Formula, Space group, System, Functional, Remark, Result, experiment
Zr2WHfSe8, -, sheet, PBE, "doubtful: the average over energy may be far from the value at the Fermi level itself, and can even change the other way", density of states within about 0.2 eV of the Fermi level 0.526 states/eV per atom, -
InAuO, Cmme, -, PBE, -, volume 21.5 Å³/atom, -
Ti2PtNiSi4, Pm, +1.6% biaxial strain in the (001) plane, PBE, -, "density of states within about 0.2 eV of the Fermi level 0.378 states/eV per atom; energy relative to the unstrained cell 4.021 meV/atom; mean in-plane stress, positive in tension 2.961 GPa", -
SrFeBO4, Ccc2, -, PBE+U, -, formation energy -2.66 eV/atom, -
Ga3PAs2, P63mc, -, PBEsol, -, formation energy -0.33 eV/atom, -
TiTaC2, P4/mmm, -, r2SCAN, -, density of states within about 0.2 eV of the Fermi level 0.280 states/eV per atom; mean Fermi velocity 7.206 10⁵ m/s; shear modulus (Hill average) 231.3 GPa; Young's modulus (Hill average) 553.7 GPa; elastic constant C11 601.6 GPa; elastic constant C12 185.3 GPa, -
chalcopyrite CuGaSe2, -, -, HSE06, -, calculated band gap 1.15 eV, band gap 1.7 eV (chalcopyrite)
NiCuAl, I4mm, -, SCAN, -, density of states within about 0.2 eV of the Fermi level 0.435 states/eV per atom; mean Fermi velocity 6.682 10⁵ m/s, -
SnSi3O8, C2/m, -0.5% isotropic strain within the (100) plane, r2SCAN, -, volume 8.7 Å³/atom, -
In2GaAlAs3P, Cm, +1.2% isotropic strain within the (001) plane, LDA, -, calculated smallest direct gap 0.356 eV, -
HgZnSSe, R3m, uniaxially strained by -3.6% along [0001], LDA, without LO-TO splitting, highest zone-center phonon frequency 309 cm-1, -
bcc Cr, -, -, r2SCAN, -, volume 11.2 Å³/atom, volume 11.99 Å³/atom (diffraction)